Al2CaSi2 [P-3m1, No. 164], at the lattice parameters of SrAl2Si2 | GGA-PBEsol | average nearest-neighbor distance 2.649 angstrom | mean distance between the calcium site and the 6 closest atoms 3.113 angstrom
NbTaLi2O6 [R3, No. 146], under uniaxial strain of -2% in the [0001] direction | PET-OMat-S (machine-learned potential) | strain energy 2.670 meV/atom | tension-positive uniaxial stress -3.896 GPa
NiPd2CoGe4 [Pm, No. 6], +1.5% strain along [001], no Poisson relaxation | DFT-LDA | calculated bandgap energy 0.00 eV
CsCl-type RhMg | r2SCAN meta-GGA | volume 14.7 Å³ per atom; vs measured: volume 14.88 Å³/atom (diffraction)
rock-salt tin monophosphide | GGA-PBEsol | DOS within ~0.2 eV of EF 0.322 states/eV per atom
GaZn [P4/mmm], on the lattice of AgZn | GGA-PBE | lowest zone-center optical phonon frequency (negative if imaginary) 133.9 cm^-1
Mn2Ba3O5F2 [I4/mmm, No. 139] | r2SCAN meta-GGA | total magnetic moment per atom 0.67 μB/atom
Bi4Ga4CdCu [C222, No. 21], P = 4.5 GPa | BLYP | calculated bandgap energy 0.00 eV
tetragonal zirconium(IV) oxide, P = 1.5 GPa | GGA-PBEsol | unit-cell edge length a 3.579 angstrom | unit cell dimension c 5.156 angstrom | D_calc 6.194 g cm⁻³ | average nearest-neighbor distance 2.076 angstrom | shortest O nearest-neighbour distance 2.076 angstrom | maximum distance from O to its first-shell neighbors 2.076 angstrom; vs measured: ZrO2 (P42/nmc) at ambient pressure: a = 3.596, c = 5.177 Å (diffraction); ZrO2 (tetragonal, P42/nmc) at ambient pressure: density 6.1 g/cm³ (theoretical density)
Hg6S5Se [C2/m, No. 12] | AM05 (remark: doubtful) | DOS within ~0.4 eV of EF 0.309 states/eV per atom
Sn2NiCu5 [Amm2, No. 38], under biaxial strain of -3% in the (010) plane | PET-OMat-S (machine-learned potential) | strain energy 12.77 meV/atom | mean biaxial stress (tension positive) -4.580 GPa
InAlPBi [Pmm2, No. 25] | revPBE+D3(BJ) | volume 27.9 Å³ per atom
BiTi2LaO6 [Cm, No. 8] | GGA-PBEsol | unit-cell edge length a 5.723 angstrom | cell parameter along the b axis 5.419 angstrom | unit cell dimension c 7.864 angstrom | D_calc 7.390 g cm⁻³ | average nearest-neighbor distance 2.064 angstrom | lattice parameter β (conventional cell) 96.17 degrees
PbSnCs2Cl3Br3 [Pm, No. 6], P = 4.5 GPa | DFT-LDA (remark: doubtful: it relaxed to a cell whose proportions differ from the given one's by over 8%) | calculated bandgap energy 1.43 eV
SnTiBa2O6 [Fm-3m, No. 225], at the lattice parameters of Ba2ZrSnO6 | HSE06 hybrid DFT | calculated smallest direct gap 3.799 eV
Zn5La [P6/mmm, No. 191] | GGA-PBEsol | DOS within ~0.2 eV of EF 0.403 states/eV per atom
antiperovskite NiFe3N | revTPSS | total magnetic moment per atom 1.61 μB/atom; vs measured: saturation moment per atom 1.43 μB (powder)
GeSSe [Cc, No. 9], under uniaxial strain of -3% in the [001] direction | GGA-PBEsol | volume 25.2 Å³ per atom
HfZrS4, sheet | HSE06 hybrid DFT | ionization potential 6.93 eV
ZnHgSeTe [Pmm2] | DFT-LDA (remark: doubtful) | G_Hill 19.59 GPa | aggregate Young's modulus Y (VRH) 52.64 GPa | Poisson's ratio (Voigt–Reuss–Hill average) 0.344 | longitudinal acoustic velocity (polycrystalline average) 3.402 km/s | vt (polycrystal) 1.659 km/s | Debye temperature ΘD from the average sound velocity 183.7 K
cubic dilithium sulfide | AM05 | calculated smallest direct gap 4.254 eV
magnesium tin nitride (MgSnN2) [P3m1, No. 156] | HSE06 hybrid DFT | calculated smallest direct gap 0.720 eV; vs measured: MgSnN2 (alloy, Fm-3m): band gap 2.3 eV
CuSbS2O8 [Pm, No. 6] | MACE-MPA-0 (machine-learned potential) | G_Hill 19.11 GPa | aggregate Young's modulus Y (VRH) 48.12 GPa | Poisson's ratio (Voigt–Reuss–Hill average) 0.259 | longitudinal acoustic velocity (polycrystalline average) 3.977 km/s | vt (polycrystal) 2.267 km/s | Debye temperature ΘD from the average sound velocity 310.9 K
Pd2Ge [P63/mmc, No. 194], P = 12 GPa | GGA-PBE | relative volume change -6.552 %